DFT results

When CuO (monoclinic (tenorite), C2/c) is measured, the highest zone-centre phonon is 625 cm⁻¹ (powder, 300 K, Raman spectroscopy). PBEsol gives CuO in P42/mmc (remark: doubtful; without LO-TO splitting) a top zone-centre optical mode of 539 cm⁻¹.
As measured, KNbO3 (Pm-3m) has a highest zone-centre phonon of 815 cm⁻¹ (cubic, 1180 K, LO3 mode, IR reflectance). PET-OMAD-S (machine-learned potential) predicts that cubic KNbO₃ (remark: without LO-TO splitting) has a top zone-centre optical mode of 472 cm⁻¹.
LDA predicts that InTe in I4/mcm (remark: without LO-TO splitting) has a top zone-centre optical mode of 188 cm⁻¹.
PBE predicts that cubic perovskite AlO₃Y (remark: without LO-TO splitting) has a top zone-centre optical mode of 759 cm⁻¹.
SevenNet-0 (machine-learned potential) predicts that trigonal HfMoN₃Zr in P3m1, No. 156 (remark: without LO-TO splitting) has a top zone-centre optical mode of 481 cm⁻¹.
Experimentally, O4Sr2Ti (I4/mmm) at ambient pressure has a highest zone-centre phonon of 578 cm⁻¹ (powder, Raman). PBE gives layered perovskite O₄Sr₂Ti (at 15 GPa) (remark: without LO-TO splitting) a top zone-centre optical mode of 625 cm⁻¹.
PBEsol predicts that SrAg2Si2 in I4/mmm (+2% biaxial strain in the (001) plane) (remark: without LO-TO splitting) has a top zone-centre optical mode of 393 cm⁻¹.
rVV10 predicts that Ca2BiNbO6 in Pmm2 (remark: without LO-TO splitting) has a top zone-centre optical mode of 756 cm⁻¹.
As measured, unstrained FeSi (cubic B20, P213) has a highest zone-centre phonon of 454 cm⁻¹ (single crystal, 4 K, far-infrared reflectivity). SevenNet-0 (machine-learned potential) predicts that ε-FeSi in P213 (-4.5% uniaxial strain along [111], other dimensions held) (remark: without LO-TO splitting) has a top zone-centre optical mode of 439 cm⁻¹.
PET-OMat-S (machine-learned potential) gives hexagonal AlC₄SiW₆ in P-6m2, No. 187 (remark: without LO-TO splitting) a top zone-centre optical mode of 677 cm⁻¹.
MACE-MPA-0 (machine-learned potential) gives monoclinic CdClGaS₂ in P2/m, No. 10 (remark: without LO-TO splitting) a top zone-centre optical mode of 356 cm⁻¹.
EAM (force field) gives orthorhombic MoPd₆Zr in Pmm2, No. 25 (remark: without LO-TO splitting) a top zone-centre optical mode of 214 cm⁻¹.
PET-OMAD-S (machine-learned potential) gives a sheet of MoSSe (-1% biaxial strain in its plane) (remark: without LO-TO splitting) a top zone-centre optical mode of 435 cm⁻¹.
TPSS gives tetragonal AlGaSb₂ in P-4m2, No. 115 (+3% uniaxial strain along [110]) (remark: without LO-TO splitting) a top zone-centre optical mode of 313 cm⁻¹.
LDA gives orthorhombic MoW in Cmmm, No. 65 (remark: without LO-TO splitting) a top zone-centre optical mode of 255 cm⁻¹.
PBE gives cristobalite-type BO₄P in I-4, No. 82 (-3% biaxial strain in the (001) plane, other dimensions held) (remark: without LO-TO splitting) a top zone-centre optical mode of 1082 cm⁻¹.
MACE-MPA-0 (machine-learned potential) predicts that hexagonal Ge₂Pt₃SiTa₃ in P-6, No. 174 (remark: without LO-TO splitting) has a top zone-centre optical mode of 401 cm⁻¹.
PBEsol predicts that tetragonal O₂SrTeZr in P4/mmm, No. 123 (remark: without LO-TO splitting) has a top zone-centre optical mode of 327 cm⁻¹.
PBE+D3(BJ) gives FeOCl-type BrNZr (on the lattice of ZrNI) (remark: without LO-TO splitting) a top zone-centre optical mode of 623 cm⁻¹.
PET-MAD-S 1.6 (machine-learned potential) predicts that trigonal Al₃CuIrMo₃ in P3m1, No. 156 (remark: without LO-TO splitting) has a top zone-centre optical mode of 366 cm⁻¹.
SevenNet-0 (machine-learned potential) gives AlAg in R-3m (remark: without LO-TO splitting) a top zone-centre optical mode of 265 cm⁻¹.
MACE-MPA-0 (machine-learned potential) gives Hf2ZrVO8 in C2/m (remark: without LO-TO splitting) a top zone-centre optical mode of 640 cm⁻¹.
SevenNet-0 (machine-learned potential) gives CdZn2In2O6 in R3m (remark: without LO-TO splitting) a top zone-centre optical mode of 613 cm⁻¹.
PET-OMAD-S (machine-learned potential) gives monoclinic MoSi₆TaZr in P2, No. 3 (remark: without LO-TO splitting) a top zone-centre optical mode of 395 cm⁻¹.